{"compound": "Zr3Ga4 intermetallic", "space_group": "Immm, no. 71", "system": "biaxially strained by +0.5% in the (001) plane", "method": "MACE-MPA-0 (machine-learned potential)", "volume [A^3/atom]": 19}
{"compound": "CHf3N3Nb", "space_group": "Amm2, no. 38", "method": "PBEsol", "volume [A^3/atom]": 11}
{"compound": "AgC2LiN2", "space_group": "R-3m, no. 166", "method": "PET-MAD-S 1.6 (machine-learned potential)", "volume [A^3/atom]": 14}
{"compound": "tetragonal perovskite strontium zirconate", "system": "6 GPa", "method": "rigid-ion Morse (force field)", "volume [A^3/atom]": 14, "lab value": "SrZrO3 (Pnma) at ambient pressure: volume = 13.79 Å³/atom (diffraction)"}